First-principles data

* triclinic AuMg2LiF8 (P1): r2SCAN net moment 0.0 μB per atom
* monoclinic MnSrO2 (P2_1/m): r2SCAN+U density 5.11 g/cm³
* orthorhombic Sc2YCeO6 (Pmn2_1), temperature: 2400: PET-OMat, by classical dynamics at 300 K linear thermal expansion at 300 K in dynamics under a universal potential 11.5 10⁻⁶/K
* perovskite VMnO3 (Pnma), double counting: following, kelvin: 600: PBEsol+DMFT at 600 K, paramagnetic paramagnet's gap by DMFT 0.0 eV, paramagnet's largest lasting local moment along one axis by DMFT 4.8 μB
* tetragonal Nd3Li5C2 (P4/mmm): r2SCAN+rVV10 energy above competing phases 36 meV/atom, states at Fermi level 0.62 per eV per atom
* rock-salt SrTe (Fm-3m): HSE06 theoretical least direct gap 3.26 eV [measured: smallest direct gap 3.6 eV (optical spectroscopy)]
* triclinic Re2MoSe4 (P-1): HSE06 theoretical band gap 1.8 eV
* monoclinic TcMnBr2Cl4 (C2): r2SCAN+U largest atomic moment 4.46 μB, magnetisation 0.00 T, lead of parallel spins over the best other order -14.4 meV per magnetic atom
* orthorhombic CuKCsP (Ama2): HSE06 theoretical band gap 1.9 eV
* rhombohedral FeCa9O10 (R-3m), double counting: following, kelvin: 600: PBEsol+DMFT at 600 K magnetic ions' share of the states at the poorer edge of the gap by DMFT, taken as 0 if there is no gap or a wide band sets it 11 %
* tetragonal AuLiI2 (P-42m): r2SCAN+D4 volume 33 Å³ per atom
* orthorhombic AuAgTi2 (Pmm2), non-spin-polarized: r2SCAN bulk modulus 139 GPa
* rhombohedral Re6Sr2S11 (R-3c): HSE06 under pressure (with r2SCAN's cells and pressures) least direct HSE06 gap's slope with the logarithm of the volume 3.29 eV
* triclinic Cs3Ni2As3O10 (P1): r2SCAN+U energy of formation -1.6 eV per atom
* hexagonal Ga2AuMg (P6_3/mmc): r2SCAN density 8.18 g/cm³, energy above competing phases 141 meV/atom, cohesive energy 2.90 eV/atom, states at Fermi level 0.29 per eV per atom
* monoclinic LaICl3 (P2_1/m): HSE06 theoretical band gap 2.1 eV